According to HSE06@PBE, zinc blende ZnTe ((001) plane strained biaxially by -0.5%) has a calculated min. direct gap of 1.912 eV. As measured, unstrained ZnTe (sphalerite, F-43m) has a band gap of 2.25 eV (at Γ).

At the PBEsol level, YIn₅N₆ (P3̄m1) shows a calculated min. direct gap of 0.459 eV.

According to PBE0@PBE, a 2D form of ordered Hf₀.₅Zr₀.₅SSe (biaxial in-plane strain ε = +0.75%) has a calculated min. direct gap of 2.454 eV.

At the GW (G0W0@PBE) level, AsTaO₄ (Cmmm) (Cmmm symmetry prior to relaxation) shows a calculated min. direct gap of 2.123 eV.

At the PBEsol level, ordered ZnSe₀.₅Te₀.₅ (Pm) ((001) plane strained biaxially by -1.5%) shows a calculated min. direct gap of 0.966 eV. In the lab, unstrained ZnSe0.5Te0.5 (alloy, F-43m) shows a band gap of 2.3 eV.

At the PBEsol level, w-BN (P6₃mc) shows a calculated min. direct gap of 8.130 eV. Experimentally, BN (hexagonal (layered), P63/mmc) has a smallest direct gap of 6.42 eV (film, 300 K, photocurrent excitation spectroscopy).

At the PBEsol level, ferroelectric LiNbO3 (R3c) (+3% biaxial strain in the (0001) plane) shows a calculated min. direct gap of 3.203 eV. In the lab, unstrained LiNbO3 (R3c) shows a smallest direct gap of 4.12 eV (optical absorption).

At the PBE0 level, In2PAs (R3m) shows a calculated min. direct gap of 1.208 eV.

At the PBE level, a 2D form of MoS₂ (+1.5% in-plane uniaxial strain perpendicular to the shortest lattice vector) shows a calculated min. direct gap of 1.627 eV.

According to PBEsol+D3(BJ), a sheet of SiP (on the lattice of GeP) has a calculated min. direct gap of 1.482 eV.

At the GLLB-SC level, TiSnS4 (P-3m1) (on the lattice of ZrSnS4) shows a calculated min. direct gap of 1.193 eV.

At the PBE0@PBE level, CdSiMoO₆ (P312) shows a calculated min. direct gap of 4.666 eV.

According to LDA, WMoO6 (I4/mmm) (+0.75% biaxial strain in the (100) plane) (remark: doubtful: the gap is so narrow that the bands may be crossed or inverted) has a calculated min. direct gap of 0.082 eV.

According to AM05, In2AlGaO6 (R3) (+2% biaxial strain in the (0001) plane) has a calculated min. direct gap of 1.908 eV.

According to HSE06@PBE, zircon (ZrSiO₄) ((100) plane strained biaxially by +1.5%) has a calculated min. direct gap of 7.058 eV.

According to GW (G0W0@PBE), ordered AlP₀.₂₅As₀.₇₅ (Pmm2) has a calculated min. direct gap of 2.047 eV.

At the PBE0@PBE level, ordered CsTa₀.₅Nb₀.₅O₃ (Fm3̄m) shows a calculated min. direct gap of 3.936 eV.

According to PBEsol, cotunnite (PbCl₂) (+0.8% strain applied along the [100] axis) has a calculated min. direct gap of 3.893 eV. In experiments on PbCl2 (Pnma), the band gap is 4.86 eV (probably a direct gap, at an unstated temperature, from optical spectra, on microcrystals embedded in NaCl).

At the PBEsol level, SiO₂ (Cc) (+3.6% shear deformation between [100] and [010]) shows a calculated min. direct gap of 5.608 eV. In experiments on unstrained SiO2 (P42/mnm), the optical gap is 8.75 eV (single crystal, 290 K, optical absorption threshold).

At the HSE06@PBE level, SnGeSi₄ (Imm2) shows a calculated min. direct gap of 0.838 eV.

According to PBEsol0, ordered AlAs₀.₅Sb₀.₅ (P4̄m2) ((001) plane strained biaxially by +1%) has a calculated min. direct gap of 1.990 eV.

According to HSE06, ordered AlP₀.₅Sb₀.₅ (R3m) (ε_biax = +1% in the (0001) plane, all other strains zero) has a calculated min. direct gap of 1.013 eV.

At the PBE level, ordered Zr₀.₅Ti₀.₅O₂ (P2₁2₁2) ((010) plane strained biaxially by -1%) shows a calculated min. direct gap of 2.663 eV. Measurements on unstrained Zr0.5Ti0.5O2 (alloy, Pbcn) find a band gap of 3.65 eV (diffuse reflectance at room temperature).

According to HSEsol, ScGaAlN3 (P3m1) has a calculated min. direct gap of 3.256 eV.

At the PBE level, InAlAsP (Pmm2) (+2% uniaxial strain along [100], other dimensions held) shows a calculated min. direct gap of 0.853 eV.

According to PW91, Si5Ge3 (P-43m) has a calculated min. direct gap of 0.515 eV.

At the LDA level, Ge₂As₂Te₅ (P3̄m1) ((0001) plane strained biaxially by +2.4%) (remark: doubtful: the gap is so narrow that the bands may be crossed or inverted) shows a calculated min. direct gap of 0.308 eV.

According to HSE06@PBE, Mg₃SSeTe (P3m1) has a calculated min. direct gap of 2.311 eV.

At the GW (G0W0@PBE) level, ordered Ca₀.₅Sr₀.₅O₂ (I422) shows a calculated min. direct gap of 5.409 eV.

At the HSE06@PBE level, ZrWO5 (I4mm) shows a calculated min. direct gap of 3.183 eV.

According to HSE06, WMoSe2Te2 (P3m1) has a calculated min. direct gap of 1.595 eV.

According to PBE, anatase HfO₂ (+3.6% shear deformation between [110] and [001]) has a calculated min. direct gap of 4.894 eV. As measured, unstrained HfO2 (monoclinic, P21/c) has a smallest direct gap of 5.61 eV (powder, 300 K, diffuse reflectance).